DFT results

With r2SCAN+U, we obtain for trigonal CaCoF6Mg (#163) (at 300 K) a median MFP of heat-carrying phonons of 28 nm, a median vg of heat-carrying phonons of 2.9 km s⁻¹ and a κ-weighted median phonon relaxation time of 7.9 ps. With r2SCAN+rVV10, we obtain for cotunnite-type SnCl2 (Pnma) a ΔE_hull of 0.0 meV atom⁻¹, an atomisation energy per atom of 3.25 eV atom⁻¹, a calculated density of 4.01 g cm⁻³ and a formation energy with SOC of -1.207 eV atom⁻¹. As measured, SnCl2 (Pnma) has a cohesive energy of 870.6 kJ/mol (atomisation enthalpy at 298 K), a density of 3.951 g/cm³ and a formation enthalpy of -325.1 kJ/mol (298 K, tabulated standard enthalpy of formation). Calculations on cubic B6O12TeZn4 (#217) with r2SCAN yield a highest infrared-active longitudinal optical mode frequency of 1118 cm⁻¹. With r2SCAN+rVV10, we obtain for hexagonal Br2HLa (#194) a one-dimensional rms displacement of La atoms at 0 K of 0.036 Å, a one-dimensional rms displacement of H atoms at 0 K of 0.137 Å and a one-dimensional rms displacement of Br atoms at 0 K of 0.048 Å.